First-principles data

L12 hafnium trialuminide [#221] / GGA-PBEsol / heat of formation -0.38 eV per atom; vs measured: HfAl3 (I4/mmm): formation enthalpy -148 kJ/mol (powder, 300 K, high-temperature direct drop calorimetry)
HfTiGe2 [Amm2] / GGA-PBEsol (remark: doubtful: it includes the strain energy of another functional's geometry) / heat of formation -0.52 eV per atom
monoclinic NiPdSi2 (nickel palladium silicide) [#4] / r²SCAN / heat of formation -0.28 eV per atom
SnPbSi2Ge4 [Fmm2] / GGA-PBE (remark: doubtful: it includes the strain energy of another functional's geometry) / heat of formation 0.17 eV per atom
TaNb3AsP3 [Cm] / GGA-PBE / heat of formation -0.92 eV per atom
β-strontium disilicide / SevenNet-0 (machine-learned potential) / heat of formation -0.39 eV per atom; vs measured: formation enthalpy -120.9 kJ/mol (298 K, Knudsen effusion mass spectrometry and weight loss)
monoclinic HfNbS4 (hafnium niobium sulfide) [#10], ultrathin sheet, 1-layer slab / MACE-MPA-0 (machine-learned potential) (remark: doubtful: it includes the strain energy of another functional's geometry) / heat of formation -1.25 eV per atom
zinc-blende gallium antimonide [#216] / GGA-PBE (remark: doubtful: it includes the strain energy of another functional's geometry) / heat of formation -0.15 eV per atom; vs measured: formation enthalpy -41.9 kJ/mol